{"formula": "orthorhombic strontium dihydride", "xc": "hybrid DFT (HSE06)", "atomic volume [Å³ per atom]": 14.8, "measured": "volume 14.93 Å³/atom (293 K, diffraction)"}
{"formula": "bismuth zinc oxyborate", "sg": "Pba2, No. 32", "xc": "rVV10", "atomic volume [Å³ per atom]": 12.5, "measured": "volume 12.13 Å³/atom (293 K, diffraction)"}
{"formula": "zirconium disilicide", "sg": "Cmcm, No. 63", "xc": "vdW-DF3-opt2", "atomic volume [Å³ per atom]": 16.7, "measured": "volume 16.71 Å³/atom (diffraction)"}
{"formula": "PdIn", "sg": "Pm-3m", "xc": "B3LYP", "atomic volume [Å³ per atom]": 18.5}